First-principles data

[HSE06 hybrid DFT] BiMnO3 (C2/c): calculated band-gap energy = 1.41 eV [experiment: band gap 0.9 eV (monoclinic distorted perovskite, powder, soft X-ray emission and absorption)]
[r2SCAN meta-GGA] NaAgF3 (Cc): crystal density = 4.33 g/cc, energy above the lowest-energy combination of other phases = 18 meV atom⁻¹, cohesive energy Ec = 3.29 eV/atom